Hf3ZrS3Se5 (Cm); MACE-MPA-0+D3(BJ) (machine-learned potential); heat of formation -1.49 eV per atom
Sr3Pb2O7 (I4/mmm); r2SCAN meta-GGA; heat of formation -2.07 eV per atom
ordered Hf0.75Ti0.25Se1.25Te0.75 (P3m1), +2.4% [1-100] uniaxial strain; DFT-LDA; density of states within about 0.4 eV of the Fermi energy 0.310 states/eV per atom
Ni2AgCu5 (C2/m), +1% biaxial strain in the (010) plane; EAM (force field); elastic strain energy 1.233 meV atom⁻¹; ⟨σ∥⟩ (tension positive) 1.613 GPa
Ba2SrRuSe6 (R-3); MACE-MPA-0 (machine-learned potential) (remark: without LO-TO splitting); ω_max(Γ) 208 cm^-1
epsilon-FeSi-type nickel monosilicide, +1.5% shear deformation between [001] and [110]; PET-OMat-S (machine-learned potential); elastic strain energy 0.402 meV atom⁻¹; stress in shear 0.757 GPa
CuAu-I-type PtMn; SevenNet-0 (machine-learned potential) (remark: doubtful: it relaxed to a cell whose proportions differ from the given one's by over 8%); average volume per atom 15.2 Å3/atom; vs experimental value: volume 14.66 Å³/atom (diffraction)
RbKMgSnTe4 (P422); HSE06 hybrid DFT; density ρ 4.458 g/cc; ⟨dNN⟩ 3.009 Å; lattice parameter a 8.868 Å; lattice constant c 7.370 Å